Simulation summary

When Ag4Al (Immm) is calculated with HSE06, the cell volume per atom is 17.2 A^3/atom.
When RhBa4AsBrCl (P2/m) is calculated with r2SCAN, the cell volume per atom is 36.0 A^3/atom.
We ran r2SCAN on Sr2HfSe4 (strontium hafnium selenide) (Pbam) and found that its cell volume per atom is 28.4 A^3/atom.
When Al4N3Sb (Pm) is calculated with HSE06, the cell volume per atom is 15.2 A^3/atom.
We ran MACE-MPA-0 (machine-learned potential) on Hg4SSe3 (Cm) and found that its cell volume per atom is 30.1 A^3/atom.
When Al4P2AsSb (R3m) (under 4 GPa pressure) is calculated with PBEsol, the cell volume per atom is 21.9 A^3/atom.
When RuAuF6 (ruthenium gold fluoride) (R-3) is calculated with SOGGA (remark: not the ground state), the cell volume per atom is 14.3 A^3/atom.
We ran r2SCAN on scheelite-type barium tungstate (I4_1/a) (+3% isotropic strain within the (001) plane) and found that its cell volume per atom is 17.3 A^3/atom.
When SnHf2SSe5 (P3m1) (uniaxial strain ε = +1.6% along [11-20]) is calculated with rVV10, the cell volume per atom is 26.0 A^3/atom.
When AlSc3GaN5 (R3m) is calculated with PET-OMat-S (machine-learned potential), the cell volume per atom is 10.6 A^3/atom.
When CaSb2O6 (calcium metaantimonate) (C2/m) is calculated with optPBE-vdW, the cell volume per atom is 14.5 A^3/atom. Experiment gives CaSb2O6 (P-31m) a volume of 13.27 Å³/atom (294 K, diffraction).
When ZnPdLa2As2O2 (P-4m2) is calculated with r2SCAN, the cell volume per atom is 18.8 A^3/atom.
When Zr3CdC (zirconium cadmium carbide) (Pm-3m) is calculated with r2SCAN+rVV10, the cell volume per atom is 18.9 A^3/atom.
We ran r2SCAN on Au2Li6IBr3 (C2) and found that its cell volume per atom is 21.3 A^3/atom.
We ran MS1 on KAu3S2 (potassium gold sulfide) (P-3m1) and found that its cell volume per atom is 27.9 A^3/atom.
When intermetallic RuNi2Ga3 (P4/mmm) is calculated with PBEsol, the cell volume per atom is 12.4 A^3/atom.
When Pb2SeTe (Pmm2) (uniaxial strain ε = +1.6% along [010]) is calculated with LDA, the cell volume per atom is 30.4 A^3/atom.
When intermetallic PtZn2Al (P6_3/mmc) is calculated with PBEsol, the cell volume per atom is 15.3 A^3/atom.
When intermetallic PtCo2 (Cmcm) is calculated with PET-OMat-S (machine-learned potential), the cell volume per atom is 12.6 A^3/atom.
When Rb2S (rubidium sulphide) (P4_2/mnm) is calculated with OFR2, the cell volume per atom is 45.6 A^3/atom. When Rb2S (Fm-3m) is measured, the volume is 37.31 Å³/atom (diffraction).
When ZrSrSO6 (P312) is calculated with r2SCAN, the cell volume per atom is 13.1 A^3/atom.
When intermetallic Gd2Co5IrPt4 (Immm) is calculated with MACE-MPA-0 (machine-learned potential), the cell volume per atom is 16.3 A^3/atom.
We ran LDA on ReB3 (rhenium triboride) (R-3m) and found that its cell volume per atom is 8.9 A^3/atom.
When zinc-blende gallium antimonide (+3% isotropic strain within the (110) plane) is calculated with r2SCAN, the cell volume per atom is 30.2 A^3/atom.
When V3In (P4/mmm) is calculated with HSE06, the cell volume per atom is 15.0 A^3/atom.
We ran r2SCAN on pyrite-type RuS2 (Pa-3) and found that its cell volume per atom is 14.9 A^3/atom. Experiment gives it a volume of 14.72 Å³/atom (diffraction).
We ran LDA on SnGeC6 (P3m1) and found that its cell volume per atom is 9.4 A^3/atom.
We ran r2SCAN+D3(BJ) on Bi2Sb2SSeTe4 (Cm) (-2% uniaxial strain along [001]) and found that its cell volume per atom is 31.0 A^3/atom.
When LaGa6AlN8 (lanthanum gallium aluminum nitride) (P-42m) is calculated with r2SCAN+SOC, the cell volume per atom is 12.3 A^3/atom.
When GaAl5P6 (gallium aluminum phosphide) (Pmm2) is calculated with r2SCAN, the cell volume per atom is 20.5 A^3/atom.
When cubic caesium tantalate is calculated with PBEsol, the cell volume per atom is 13.7 A^3/atom.
When Zn3Ge3P3SbAs2 (Cm) is calculated with MACE-MPA-0 (machine-learned potential), the cell volume per atom is 22.9 A^3/atom.